First-principles data

CoCaLiH6 in F-43m by r²SCAN → length of lattice vector a 6.750 Å, ρ_calc 2.418 g cm⁻³, mean nearest-neighbour distance 1.718 Å
Ca3ZnO4 in Cmmm, -1.6% uniaxial strain along [001] by r²SCAN → length of lattice vector a 6.566 Å, lattice parameter b 9.484 Å, lattice parameter c 3.251 Å, ρ_calc 4.095 g cm⁻³, mean nearest-neighbour distance 2.281 Å, shortest bond length from Zn to its first coordination sphere 2.223 Å
GaZnNi in P42/mmc by r²SCAN → length of lattice vector a 4.135 Å, lattice parameter c 5.170 Å, ρ_calc 7.281 g cm⁻³, mean nearest-neighbour distance 2.438 Å
CoCaOS in Cmc21 by r²SCAN → length of lattice vector a 3.739 Å, lattice parameter b 6.493 Å, lattice parameter c 10.96 Å, ρ_calc 3.673 g cm⁻³, mean nearest-neighbour distance 2.072 Å, shortest bond length from Ca to its first coordination sphere 2.273 Å
Si3C2Sn in Cm by r²SCAN → length of lattice vector a 6.052 Å, lattice parameter b 3.494 Å, lattice parameter c 8.959 Å, ρ_calc 3.979 g cm⁻³, mean nearest-neighbour distance 1.989 Å, mean separation ⟨d⟩ between tin and its 3 closest neighbors 2.188 Å
RuPdCaGe2 in I-4m2 by r²SCAN → length of lattice vector a 4.153 Å, lattice parameter c 10.53 Å, ρ_calc 7.183 g cm⁻³, mean nearest-neighbour distance 2.612 Å, mean separation ⟨d⟩ between germanium and its 5 closest neighbors 2.493 Å
perovskite calcium titanate in Pnma by r²SCAN → length of lattice vector a 5.451 Å, lattice parameter b 7.624 Å, lattice parameter c 5.362 Å, ρ_calc 4.052 g cm⁻³, mean nearest-neighbour distance 2.032 Å; vs experiment: a = 3.84 Å (perovskite, on the paper's own axes), density 4.1 g/cm³ (orthorhombic)
Ga2Au2ScCa in P-3m1, at 8 GPa by r²SCAN → length of lattice vector a 4.397 Å, lattice parameter c 6.579 Å, ρ_calc 9.321 g cm⁻³, mean nearest-neighbour distance 2.700 Å, shortest bond length from Sc to its first coordination sphere 2.911 Å, longest Sc bond length in the first coordination shell 2.923 Å
Al5P3As2 in Cm, at 2 GPa by GGA-PBEsol → length of lattice vector a 12.91 Å, lattice parameter b 3.895 Å, lattice parameter c 9.536 Å, ρ_calc 3.005 g cm⁻³, mean nearest-neighbour distance 2.366 Å, ⟨d⟩ from the Al site to its 4 NNs 2.385 Å
Mg2CaSb2 in P-3m1 by GGA-PBEsol → length of lattice vector a 4.643 Å, lattice parameter c 7.464 Å, ρ_calc 3.959 g cm⁻³, mean nearest-neighbour distance 2.920 Å, shortest bond length from Ca to its first coordination sphere 3.230 Å, longest Ca bond length in the first coordination shell 3.230 Å; vs experiment: a = 4.66, c = 7.58 Å (Al2CaSi2 type, X-ray diffraction), density 3.95 g/cm³ (Al2CaSi2 type, direct density measurement)
Sn4CuPd2 in R-3m by r²SCAN → length of lattice vector a 4.304 Å, lattice parameter c 27.21 Å, ρ_calc 8.573 g cm⁻³, mean nearest-neighbour distance 2.674 Å, shortest bond length from Sn to its first coordination sphere 2.688 Å, longest Sn bond length in the first coordination shell 3.436 Å
SeOF2 in Pca21 by r²SCAN+D3(BJ) → length of lattice vector a 5.536 Å, lattice parameter b 7.453 Å, lattice parameter c 6.122 Å, ρ_calc 3.496 g cm⁻³, mean nearest-neighbour distance 1.679 Å, shortest bond length from F to its first coordination sphere 1.734 Å; vs experiment: a = 5.65, b = 7.46, c = 6.24 Å (diffraction, on the paper's own axes)
molybdenum phosphide in P-6m2, biaxial ε∥ = +3%, (11-20) plane by r²SCAN → length of lattice vector a 3.294 Å, lattice parameter c 3.275 Å, ρ_calc 7.031 g cm⁻³, mean nearest-neighbour distance 2.482 Å, shortest bond length from P to its first coordination sphere 2.482 Å, longest P bond length in the first coordination shell 2.511 Å; vs experiment: unstrained MoP (P-6m2): density 7.34 g/cm³; unstrained MoP (WC type, hexagonal, P-6m2): a = 3.23, c = 3.207 Å
Lu2O2Te in P-3m1 by HSE → length of lattice vector a 3.824 Å, lattice parameter c 7.086 Å, ρ_calc 9.428 g cm⁻³, mean nearest-neighbour distance 2.394 Å, shortest bond length from Lu to its first coordination sphere 2.218 Å, longest Lu bond length in the first coordination shell 2.271 Å
VLiF6 in C2/m, under uniaxial strain of +2.4% in the [001] direction by r²SCAN (remark: doubtful: two programs disagree under PBEsol) → length of lattice vector a 9.063 Å, lattice parameter b 5.316 Å, lattice parameter c 5.284 Å, average lateral strain -0.107 %
lautite (CuAsS) in Pnma by r²SCAN → length of lattice vector a 11.34 Å, lattice parameter b 3.770 Å, lattice parameter c 5.408 Å, ρ_calc 4.898 g cm⁻³, mean nearest-neighbour distance 2.271 Å; vs experiment: a = 11.356, b = 3.754, c = 5.453 Å (diffraction, on the paper's own axes); CuAsS (lautite, Pna21): density 4.9 g/cm³ (measured)